{"formula": "MnAlSi", "sg": "C2/c", "xc": "r2SCAN", "volumetric mass density [g/cm^3]": 5.13, "energy relative to the most stable decomposition products [meV/atom]": 122, "energy of cohesion [eV atom⁻¹]": 4.03}
{"formula": "KAuC", "sg": "Cmcm", "xc": "r2SCAN", "rigidity modulus [GPa]": 19, "elastic modulus (E) [GPa]": 49}
{"formula": "rhombohedral Pb2ScNbO6", "sg": "R3", "xc": "HSE06", "calculated bandgap energy [eV]": 4.04, "experiment": "Pb2ScNbO6 (alloy, Pm-3m): band gap = 3.2 eV (optical absorption edge)"}
{"formula": "CaFe3Co2", "sg": "P6/mmm", "xc": "r2SCAN", "bulk modulus B [GPa]": 117}
{"formula": "CuMn14S14I", "sg": "I-4", "xc": "HSE06", "volumetric mass density [g/cm^3]": 3.46, "energy relative to the most stable decomposition products [meV/atom]": 32}
{"formula": "Cd2SbBr2", "sg": "P21/c", "xc": "r2SCAN", "E_form [eV atom⁻¹]": -0.65}
{"formula": "Cs2MgSiTe4", "sg": "I-42m", "xc": "r2SCAN+rVV10", "E_form [eV atom⁻¹]": -0.90}
{"formula": "NiRhPb3", "sg": "Pnma", "xc": "PBEsol", "net magnetization [μ_B/atom]": 0.00}